Calculated properties

With r²SCAN, we obtain for orthorhombic CALYO (Aem2, orthorhombic) a volume per atom of 11 Å3/atom.
With r²SCAN, we obtain for chalcopyrite CdSiAs2 (I-42d) a volume per atom of 24 Å3/atom.
With r²SCAN, we obtain for monoclinic Au$_5$Al$_6$O$_{12}$ (gold aluminum oxide) (P2/m, monoclinic) a volume per atom of 11 Å3/atom.
With r2SCAN+rVV10, we obtain for La6SnTe7 (P-1) a volume per atom of 39 Å3/atom.
Calculations on orthorhombic Nb$_5$Ga$_3$Al$_{18}$ intermetallic (Cmmm, orthorhombic) with r²SCAN yield a volume per atom of 16 Å3/atom.
Calculations on monoclinic copper(I) oxide (C2/m, monoclinic) with r2SCAN+U+rVV10 yield a volume per atom of 13 Å3/atom. Measurements on Cu2O (Pn-3m) find a volume of 12.97 Å³/atom (diffraction).
With r2SCAN+U, we obtain for rhombohedral LiNi$_{12}$IrO$_{14}$ (lithium nickel iridium oxide) (R$\bar{3}$, rhombohedral) a volume per atom of 9 Å3/atom.
Calculations on rhombohedral Co4 I7 Pd1 Si4 Y8 (R3m, rhombohedral) with r2SCANh yield a volume per atom of 28 Å3/atom.
With r2SCAN+rVV10, we obtain for In7As5Te3 (P3m1) a volume per atom of 31 Å3/atom.
With r²SCAN, we obtain for monoclinic ordered Hf$_{2.5}$Zr$_{0.5}$S$_4$ (Pm, monoclinic) a volume per atom of 19 Å3/atom.
With r2SCAN+rVV10, we obtain for tetragonal Ge2 Sb1 Te1 Zr2 (P4/nmm, tetragonal) a volume per atom of 22 Å3/atom.
With r²SCAN, we obtain for tetragonal AcNbO$_4$ (actinium niobium oxide) (I4$_1$/a, tetragonal) a volume per atom of 15 Å3/atom.
With r²SCAN, we obtain for cubic Sr$_2$C$_3$ (strontium carbide) (I$\bar{4}$3d, cubic) a volume per atom of 18 Å3/atom.
With r²SCAN, we obtain for monoclinic stannous tungstate (C2/c, monoclinic) a volume per atom of 15 Å3/atom. Experimentally, SnWO4 (Pnna) has a volume of 13.65 Å³/atom (diffraction).
Calculations on rhombohedral lithium bismuthate (R$\bar{3}$, rhombohedral) with r²SCAN yield a volume per atom of 12 Å3/atom.
Calculations on LuZrW3C5 (Pmn21) with r²SCAN yield a volume per atom of 11 Å3/atom.
With r²SCAN, we obtain for tetragonal Ac3 N11 Si6 (P$\bar{4}$2$_1$m, tetragonal) a volume per atom of 13 Å3/atom.
With r²SCAN, we obtain for orthorhombic Fe$_2$ReIn intermetallic (Cmcm, orthorhombic) a volume per atom of 16 Å3/atom.
With PBE0, we obtain for monoclinic B6 Br1 Cs1 K2 O10 (Cm, monoclinic) a volume per atom of 14 Å3/atom.
With r²SCAN, we obtain for Zr2W3Re (R-3m) a volume per atom of 18 Å3/atom.
Calculations on monoclinic yttrium cobaltite (P2$_1$/m, monoclinic) with r2SCAN+U yield a volume per atom of 11 Å3/atom.
With r²SCAN, we obtain for trigonal Ir16 O48 Sb1 Y7 (P$\bar{3}$1m, trigonal) a volume per atom of 12 Å3/atom.
With r²SCAN, we obtain for Y3Pt2Ga9 (Immm) a volume per atom of 18 Å3/atom.
Calculations on orthorhombic RbAg$_2$VS$_4$ (rubidium silver vanadium sulfide) (Ama2, orthorhombic) with r2SCAN+rVV10 yield a volume per atom of 25 Å3/atom.